According to AM05, CaNbNO2 in P4mm has a volume of 13.5 Å³/atom. At the HSE06 level, Zr2Ge in P4/nmm shows a volume of 20.0 Å³/atom. According to PET-OMat-S (machine-learned potential), Pt3Ni4Co2 in C2/m has a volume of 12.7 Å³/atom. According to vdW-DF3-opt2, AlZn3Ni4 in I4/mmm (at 7.5 GPa) has a volume of 11.2 Å³/atom. According to vdW-DF2, Mg2GeO4 (magnesium orthogermanate) in Fd-3m (+3% uniaxial strain along [001]) has a volume of 10.9 Å³/atom. In experiments on unstrained Mg2GeO4 (Fd-3m), the volume is 10.01 Å³/atom (diffraction). At the PET-OMAD-S (machine-learned potential) level, ZnAg2Au in I4/mmm shows a volume of 16.0 Å³/atom. According to HSE06, Mg2Pt6B in Fm-3m has a volume of 14.6 Å³/atom. According to r2SCAN+SOC, orthorhombic CuSrO2 (at 2.5 GPa) has a volume of 13.9 Å³/atom. According to PBEsol, Pb4SSe2Te in R3m (at 1.5 GPa) has a volume of 28.1 Å³/atom. At the PET-OMAD-S+D3(BJ) (machine-learned potential) level, Zn4BeSeTe4 in R3m shows a volume of 24.8 Å³/atom. According to SevenNet-l3i5 (machine-learned potential), Lu2Sn2O7 in C2/m has a volume of 15.8 Å³/atom. According to SCAN+rVV10, Mg2SbN in R-3m has a volume of 16.4 Å³/atom. According to HSE06, PdSb2 (palladium diantimonide) in Fm-3m has a volume of 23.6 Å³/atom. In the lab, PdSb2 (Pa-3) shows a volume of 22.45 Å³/atom (diffraction). At the AM05 level, CuSn5 in Cmmm shows a volume of 23.5 Å³/atom. According to PET-MAD-S 1.6 (machine-learned potential), InCu4Lu in F-43m (+1.2% biaxial strain in the (001) plane) has a volume of 15.0 Å³/atom. At the PET-OMAD-S (machine-learned potential) level, LaMg2Ca in Immm shows a volume of 30.1 Å³/atom. According to HSE06, HfZrInAl in P4mm has a volume of 20.3 Å³/atom. At the HSE06 level, LiAlI4 in I-4 (-0.5% biaxial strain in the (100) plane) shows a volume of 43.3 Å³/atom. At the r2SCAN level, Cu2CaSiSe4 in I-42m shows a volume of 23.1 Å³/atom. According to PBEsol, L10 CoPt in P4/mmm has a volume of 12.9 Å³/atom. In the lab, it shows a volume of 13.34 Å³/atom (diffraction). At the optB88-vdW level, rocksalt indium monoarsenide shows a volume of 24.4 Å³/atom. As measured, InAs (F-43m) has a volume of 27.79 Å³/atom (diffraction). At the optB88-vdW level, Al3CuNiPt in P4mm shows a volume of 13.5 Å³/atom. At the PBEsol level, Zn2Li2AsP in Cm shows a volume of 15.5 Å³/atom. At the r2SCAN level, Pt2Ti2GeSi in R3m shows a volume of 17.2 Å³/atom. At the SCAN+rVV10 level, Pd3PtNb2 in Pmm2 shows a volume of 15.3 Å³/atom. At the PBEsol level, SnPb3Se4 in C2/m shows a volume of 27.8 Å³/atom. According to r2SCAN+D3(BJ), Pt2HfTe6 in R-3 has a volume of 29.0 Å³/atom. According to Stillinger-Weber (force field), Zn4SSe3 in P3m1 (at 1.5 GPa) has a volume of 21.6 Å³/atom. According to PBEsol, CaMg2Se3 in P-3m1 has a volume of 21.8 Å³/atom. At the r2SCAN level, SbAs3N4O4 in P1 shows a volume of 16.1 Å³/atom. According to PET-OMat-S (machine-learned potential), In2AuPd in Immm has a volume of 19.4 Å³/atom. At the SG4 level, Pt2SSe in P-4m2 (-3% uniaxial strain along [110]) shows a volume of 19.6 Å³/atom.